DFT results

UOBr2 (Cm, monoclinic)
functional: DFT-HSE06
computed Eg (1L): 2.56 eV

InGa3N4 (P3m1, trigonal)
functional: HSE06 + spin-orbit coupling
carrier concentration n = p in the undoped material at 900 K: 4.5e+14 cm⁻³

ScAlO3 (P21/m), electrons
functional: HSE06 + spin-orbit coupling
Seebeck coefficient at 300 K and a carrier concentration of 1e+18 cm⁻³: -622 uV/K
Seebeck coefficient at 300 K and a carrier concentration of 1e+19 cm⁻³: -425 uV/K
Seebeck coefficient at 300 K and a carrier concentration of 1e+20 cm⁻³: -236 uV/K
Seebeck coefficient at 300 K and a carrier concentration of 1e+21 cm⁻³: -91 uV/K

BaSrAuN (Cmcm, orthorhombic)
functional: r2SCAN + spin-orbit coupling
remark: The undoped crystal's own electrons and holes change the coefficient by 10 μV/K or more up to 10¹⁹ per cm³ at 300 K, up to 10²⁰ at 600 K and up to 10²¹ at 900 K, and the second set's often at heavier doping and lower temperature too. Those values, of which some even have their sign reversed, hang on the gap, and on giving electrons and holes the same relaxation time. r2SCAN usually makes a gap too narrow
intrinsic Scc(900 K): 0 uV/K

hcp yttrium
functional: vdW-DF-cx
isotropic shear modulus: 26.6 GPa
Young's modulus of a randomly oriented polycrystal: 66.1 GPa
orientation-averaged Poisson's ratio: 0.240
single-crystal elastic constant C11: 76.4 GPa
single-crystal elastic constant C12: 24.2 GPa
experiment: shear modulus 25.6 GPa (CRC handbook value), Young's modulus 64.8 GPa (hcp), Poisson's ratio 0.243 (α), C11 77.9 GPa (hcp, single crystal, 300 K), C12 29.1 GPa (hexagonal, single crystal, 200 K)

Mn2As3 (C2/m, monoclinic)
functional: r2SCAN + spin-orbit coupling
anisotropy field: 0.31 T
magnetic hardness parameter √(K/(μ₀M_s²)): 0.45
upper limit of the energy product: 118 kJ/m³

BaAuInGe2 (I4mm, tetragonal)
functional: DFT-r2SCAN
electric field gradient Vzz at Au: -1.80 ×10²¹ V/m²
quadrupole asymmetry parameter for gold: 0.00

CsPuAu2Sb2 (P-3m1, trigonal), recoil-free γ-ray resonance absorption by antimony-121
functional: r2SCAN+rVV10
δ(Sb) relative to InSb: 0.96 mm/s
Sb Mössbauer quadrupole coupling constant e²qQ: 10.94 mm/s
electric field gradient Vzz at Sb: -25.0 ×10²¹ V/m²
quadrupole asymmetry parameter for antimony: 0.05

KSb (P21/c, monoclinic), point defect Ge_{Sb}, site 4e at 0.32 0.6 0.29
functional: DD-RSH-CAM
trap level Et − Ev (0/+1): 0.41 eV
trap level Et − Ev (-1/0): 0.99 eV
trap depth Ec − Et (-1/0): 0.49 eV

rhombohedral Bi2Te2S(0001)/α-Zn2SiO4(21-31)
functional: r2SCAN+rVV10 with HSE06 band edges
remark: this method missed its lab check
conduction band offset of Bi2Te2S with respect to Zn2SiO4: -2.79 eV

FeCr2Se4 (C2/m), (001) surface, ending in Se over Cr, from the bulk band edges
functional: DFT-HSE06
surface electron affinity: 4.45 eV

amorphous Cu53Ta16Zr16B15
functional: DFT-r2SCAN
remark: a learned potential made the glass; the density missed its lab check
E-modulus: 105.025 GPa
mean coordination by solid-angle shells: 11.657
mean bond length by solid-angle shells: 2.67 Å

BaHfAu2Ga2 (P-6m2, hexagonal)
functional: DFT-r2SCAN
electric field gradient Vzz at Hf: 5.51 ×10²¹ V/m²

Hf5TiFe4 (P4/mmm)
functional: DFT-r2SCAN
computed energy gap including spin-orbit interaction: 0.00 eV

GeSeS (P21/c, monoclinic)
functional: r2SCAN + spin-orbit coupling
intrinsic thermopower along the most conductive direction at 900 K: -954 uV/K
S (undoped, second-best conducting axis, 900 K): -221 uV/K
undoped Seebeck coefficient along the third-best conducting direction at 900 K: -163 uV/K

La6IrAg5 (Cmmm, orthorhombic)
functional: DFT-r2SCAN
electric field gradient Vzz at Ir: -5.38 ×10²¹ V/m²
quadrupole asymmetry parameter for iridium: 0.88
size of the Ir NMR quadrupolar coupling CQ: 106 MHz
highest Ir NQR frequency: 59.6 MHz

Sr3TiIrO7 (I4mm, tetragonal)
functional: DFT-r2SCAN
size of the Ir NMR quadrupolar coupling CQ: 205 MHz
highest Ir NQR frequency: 103 MHz

KAuCl2 (R-3m, rhombohedral)
functional: r2SCAN+rVV10
size of the Au NMR quadrupolar coupling CQ: 501 MHz
highest Au NQR frequency: 251 MHz

Sc2Co3Pt (R-3m, rhombohedral)
functional: DFT-r2SCAN
electric field gradient Vzz at Pt: -33.9 ×10²¹ V/m²
quadrupole asymmetry parameter for platinum: 0.00

MnNi5As (P4/mmm, tetragonal)
functional: r2SCAN + spin-orbit coupling
MAE/V: -0.21 MJ/m³
anisotropy energy E_ani: -0.11 meV per magnetic atom

BiMgVO5 (P21/c), electrons
functional: r2SCAN + spin-orbit coupling
remark: The electrons are so heavy that they may hop rather than move in bands, which the calculation assumes
highest power factor normalised by the relaxation time at 900 K: 9.8 ×10¹⁰ W/(m K² s)

IrCuGe4 (I4/mcm, tetragonal)
functional: DFT-r2SCAN
quadrupole asymmetry parameter for germanium: 0.21

HfOsSi (P-62m), 189Os Mössbauer spectrum
functional: DFT-r2SCAN
Os isomer shift relative to a ¹⁸⁹Ir source: -0.07 mm/s
Os Mössbauer quadrupole coupling constant e²qQ: 11.69 mm/s
electric field gradient Vzz at Os: 16.4 ×10²¹ V/m²
quadrupole asymmetry parameter for osmium: 0.34

FeNiAl2 (P4/mmm, tetragonal)
functional: r2SCAN + spin-orbit coupling
MAE/V: -0.16 MJ/m³
anisotropy energy E_ani: -0.048 meV per magnetic atom

ScZn3P3 (P63/mmc, hexagonal), n-type carriers
functional: r2SCAN + spin-orbit coupling
remark: The undoped crystal's own electrons and holes change the coefficient by 10 μV/K or more up to 10¹⁸ per cm³ at 300 K, up to 10¹⁹ at 600 K and up to 10²⁰ at 900 K, and the second set's often at heavier doping and lower temperature too. Those values, of which some even have their sign reversed, hang on the gap, and on giving electrons and holes the same relaxation time. r2SCAN usually makes a gap too narrow
highest power factor normalised by the relaxation time at 300 K: 31 ×10¹⁰ W/(m K² s)
highest power factor normalised by the relaxation time at 600 K: 56 ×10¹⁰ W/(m K² s)

Zr3IrCu2Al3 (P-62m, hexagonal)
functional: DFT-r2SCAN
electric field gradient Vzz at Ir: -13.5 ×10²¹ V/m²
quadrupole asymmetry parameter for iridium: 0.00

FeCoPd4 (P4/mmm)
functional: r2SCAN + spin-orbit coupling
Fe orbital moment for magnetization along the c axis: 0.056 μB
Fe orbital magnetic moment (spin quantization axis along a): 0.051 μB

LaAu4Al4 (P42/nmc, tetragonal), recoil-free γ-ray resonance absorption by gold-197
functional: DFT-r2SCAN
quadrupole splitting (QS) at the Au site: -1.63 mm/s
electric field gradient Vzz at Au: -14.9 ×10²¹ V/m²
quadrupole asymmetry parameter for gold: 0.46

interface of Al0.3125In0.6875P with InSb0.3125P0.6875 (substrate: InAs0.125P0.875(001))
functional: HSE06 + spin-orbit coupling
remark: the electron barrier from the first layer into the second and hole barrier from the first layer into the second missed their lab checks
computed band gap Eg of InSb0.3125P0.6875: 0.657 eV

Zr4Co3Si (Pm)
functional: DFT-r2SCAN
θCW: -330 K

FePdBr6 (C2/m, monoclinic)
functional: r2SCAN+U+rVV10 shifted to the HSE06 gap
absorption coefficient at 589 nm from direct transitions: 50 per μm

LaYIrGa (Amm2), 193Ir Mössbauer spectrum
functional: DFT-r2SCAN
quadrupole splitting (QS) at the Ir site: -5.61 mm/s
electric field gradient Vzz at Ir: -35.0 ×10²¹ V/m²
quadrupole asymmetry parameter for iridium: 0.49